HSE06 gives Ag₂ZnGeTe₄ (I4̄) a mean atomic volume of 30.8 Å3/atom.
HSE06 gives Bi2P4O13 (C2/c) a mean atomic volume of 14.2 Å3/atom. Measurements on it find a volume of 13.81 Å³/atom (diffraction).
r²SCAN gives BaCo₂Si₂ (I4/mmm) a mean atomic volume of 18.7 Å3/atom.
r²SCAN+U gives Hf₂GeO₆ (C2/m) a mean atomic volume of 10.6 Å3/atom.
r²SCAN predicts that Gd₂SCl₄ (C2/c) has a mean atomic volume of 23.9 Å3/atom.
r²SCAN predicts that LiSnTe₂ (C2/c) has a mean atomic volume of 27.9 Å3/atom.
r²SCAN+rVV10 predicts that sudburyite (PdSb) has a mean atomic volume of 20.4 Å3/atom. In experiments on it, the volume is 20.10 Å³/atom (diffraction).
r²SCAN predicts that Sr₂IrO₄ (I4/mmm) has a mean atomic volume of 13.8 Å3/atom. Experimentally, Sr2IrO4 (I41/acd) has a volume of 13.89 Å³/atom (diffraction).
r²SCAN gives HoMgCu (P6̄2m) a mean atomic volume of 20.8 Å3/atom.
r²SCAN+rVV10 gives CsSb₂Se₄ (P1̄) a mean atomic volume of 31.1 Å3/atom.
r²SCAN predicts that Sr₃Ga₄O₉ (P1̄) has a mean atomic volume of 15.1 Å3/atom.
r²SCAN predicts that Bi₈VSb₇O₃₂ (P1̄) has a mean atomic volume of 13.1 Å3/atom.
r²SCAN gives Na₂Ag₄In₃ (P3̄m1) a mean atomic volume of 20.5 Å3/atom.
r²SCANh gives ScGa₁₅As₁₂P₄ (R3m) a mean atomic volume of 22.3 Å3/atom.
r²SCAN+U gives Gd₂Ni₂O₅ (Ima2) a mean atomic volume of 12.4 Å3/atom.
r²SCAN gives Zr₄PTe₅ (C2/m) a mean atomic volume of 27.1 Å3/atom.
r²SCAN+D4 gives Bi₂Se (P3̄m1) a mean atomic volume of 32.0 Å3/atom.
r²SCAN predicts that Ba₃Ag₄Sn₄ (Immm) has a mean atomic volume of 30.1 Å3/atom.
r²SCAN predicts that Na5Ag3S4 (Pccm) has a mean atomic volume of 22.9 Å3/atom.
r²SCAN predicts that Fe3GaSi2 (P6/mmm) has a mean atomic volume of 13.5 Å3/atom.
r²SCAN gives Bi₁₂In₃WO₂₈ (P1) a mean atomic volume of 14.9 Å3/atom.
r²SCAN predicts that ZrNbPd6 (P4/mmm) has a mean atomic volume of 15.7 Å3/atom.
r²SCAN predicts that Ti₃VAl₂N₂ (P3m1) has a mean atomic volume of 12.7 Å3/atom.
r²SCAN gives Ti47WIn16 (Cm) a mean atomic volume of 18.3 Å3/atom.